{"compound": "orthorhombic Ag3Cu4Pt", "space_group": "Pmm2", "system": "+1% (100) biaxial strain", "method": "EAM (force field)", "total energy per atom referenced to zero strain [meV per atom]": 0.650, "average in-plane normal stress (+ tensile, − compressive) [GPa]": 0.682}
{"compound": "cubic CoMoTaTi", "space_group": "F-43m", "method": "MACE-MPA-0 (machine-learned potential)", "bulk elastic modulus [GPa]": 207}
{"compound": "Cs2PdS2", "space_group": "Cmc21", "method": "r²SCAN", "volume [Å³ per atom]": 30.4}
{"compound": "monoclinic CoFe2Pd3", "space_group": "P2/m", "method": "optPBE-vdW", "N(E) within ~0.2 eV of EF [states/eV per atom]": 0.929, "spin polarization P close to the Fermi level [%]": -70.37, "maximum site-projected spin moment [μB]": 2.966}
{"compound": "Hf5Pd2", "space_group": "I4/mmm", "method": "GGA-PBEsol", "calculated electronic band gap [eV]": 0.00}
{"compound": "tetragonal CaCu2GeSe4", "space_group": "I-4", "method": "SOGGA", "remark": "doubtful: it includes the strain energy of another functional's geometry", "formation energy per atom [eV/atom]": -0.50}
{"compound": "Ba3SrPd4Te4", "space_group": "C2", "method": "r²SCAN", "a [Å]": 6.533, "b [Å]": 16.32, "lattice parameter c [Å]": 6.534, "volumetric mass density [g/cm3]": 6.845, "average nearest-neighbor distance ⟨dNN⟩ [Å]": 2.961, "cell angle beta (conventional cell) [°]": 90.28}
{"compound": "CrS", "space_group": "P63/mmc", "system": "+1.2% biaxial strain in the (0001) plane", "method": "GGA-PBEsol", "a [Å]": 3.335, "lattice parameter c [Å]": 5.608, "volumetric mass density [g/cm3]": 5.168, "average nearest-neighbor distance ⟨dNN⟩ [Å]": 2.382, "shortest Cr–neighbor distance in the first coordination shell [Å]": 2.382, "longest Cr–X distance (X = first-shell neighbor) [Å]": 2.382, "experiment": "unstrained CrS (NiAs type, P63/mmc): a = 3.455, c = 5.766 Å; unstrained CrS (hexagonal, P63/mmc): density 4.85 g/cm³"}
{"compound": "orthorhombic Al6TaW2", "space_group": "C222", "method": "GGA-PBEsol", "volume [Å³ per atom]": 15.6}
{"compound": "Zr3In", "space_group": "P63/mmc", "method": "BLYP", "N(E) within ~0.2 eV of EF [states/eV per atom]": 0.999}
{"compound": "ZnAl4As4S", "space_group": "R3m", "method": "rSCAN", "calculated direct band gap [eV]": 1.840}
{"compound": "Pt4Cu3Sn", "space_group": "I4/mmm", "method": "GGA-PBEsol", "minimum optical phonon frequency ω_min at the Γ point (imaginary modes negative) [1/cm]": 79.92}
{"compound": "B6P5As", "space_group": "Cm", "system": "+2.25% shear strain between [001] and [010]", "method": "M08-HX", "calculated direct band gap [eV]": 4.293}
{"compound": "chalcopyrite AgAlSe2", "system": "+0.5% (001) biaxial strain", "method": "AM05", "total energy per atom referenced to zero strain [meV per atom]": 0.205, "average in-plane normal stress (+ tensile, − compressive) [GPa]": 0.277}
{"compound": "tetragonal AgAuS4SiZn", "space_group": "I-4", "system": "(001) in-plane biaxial strain of +2%, no out-of-plane cell relaxation", "method": "GGA-PBEsol", "remark": "doubtful", "hole conductivity effective mass (directional harmonic mean) [mₑ]": 0.320}
{"compound": "trigonal AgIn9Ni5", "space_group": "P31m", "system": "+1% (0001) biaxial strain", "method": "MACE-MPA-0 (machine-learned potential)", "volume [Å³ per atom]": 19.3}
{"compound": "orthorhombic Ag2HgS2Se2Sn", "space_group": "Amm2", "method": "HSE", "remark": "doubtful", "k (589 nm)": 0.522}
{"compound": "Bi2Si2O7", "space_group": "Fd-3m", "method": "r²SCAN", "volume [Å³ per atom]": 11.0}
{"compound": "tetragonal CdGeRb2Se4", "space_group": "I-4", "system": "under +1.5% shear between [100] and [001]", "method": "TASK", "calculated direct band gap [eV]": 2.819}
{"compound": "cubic LuNiSb", "space_group": "F-43m", "system": "in the ScNiSb lattice", "method": "GGA-PBEsol", "average nearest-neighbor distance ⟨dNN⟩ [Å]": 2.614, "mean bond length between the Lu site and its 4 nearest neighbours [Å]": 2.614}
{"compound": "rhombohedral C4Cr2TaTi", "space_group": "R-3m", "method": "r²SCAN", "remark": "doubtful: a missing or small moment may come from starting with too little spin, or none", "formation energy per atom [eV/atom]": -0.27}
{"compound": "Hg2InGa4", "space_group": "C2/m", "method": "GGA-PBEsol", "N(E) within ~0.2 eV of EF [states/eV per atom]": 0.406}
{"compound": "tetragonal CuTa2Ti", "space_group": "P4mm", "method": "PET-OMat-S (machine-learned potential)", "elastic stiffness coefficient c44 [GPa]": 61.26, "VRH Poisson's ratio": 0.379}
{"compound": "Li5HF4", "space_group": "R-3m", "method": "HSE", "volume [Å³ per atom]": 8.1}
{"compound": "CuAl2S3I", "space_group": "Cm", "system": "+3% uniaxial strain along [100]", "method": "r²SCAN", "volume [Å³ per atom]": 22.8}
{"compound": "orthorhombic CdCu2GeS4", "system": "[001] axis strained uniaxially by +0.8%", "method": "PET-OMAD-S (machine-learned potential)", "volume [Å³ per atom]": 19.4, "experiment": "unstrained CdCu2GeS4 (Pmn21): volume 19.85 Å³/atom (diffraction)"}
{"compound": "monoclinic AgAu6In2", "space_group": "C2/m", "method": "PET-MAD-S 1.6 (machine-learned potential)", "formation energy per atom [eV/atom]": -0.11}
{"compound": "CoIrPt4Al8", "space_group": "C2/m", "method": "GGA-PBEsol", "volume [Å³ per atom]": 14.8}
{"compound": "Ag5Si", "space_group": "Amm2", "method": "r²SCAN", "volume [Å³ per atom]": 16.9}
{"compound": "tetragonal CHf2N", "space_group": "P4/nmm", "method": "LDA", "remark": "doubtful: it includes the strain energy of another functional's geometry", "energy relative to the Pmm2 ordering [meV per atom]": 13.00}
{"compound": "hexagonal IrPY", "space_group": "P-6m2", "method": "GGA-PBEsol", "N(E) within ~0.2 eV of EF [states/eV per atom]": 0.642, "average band velocity magnitude at EF [10⁵ m/s]": 4.833, "G_Hill [GPa]": 51.62, "VRH Young's modulus [GPa]": 138.6, "elastic stiffness coefficient c11 [GPa]": 277.2, "elastic stiffness coefficient c12 [GPa]": 181.2}
{"compound": "monoclinic CNNbV", "space_group": "C2/m", "system": "under an applied pressure of 9 GPa", "method": "PET-MAD-S 1.6 (machine-learned potential)", "volume [Å³ per atom]": 9.8}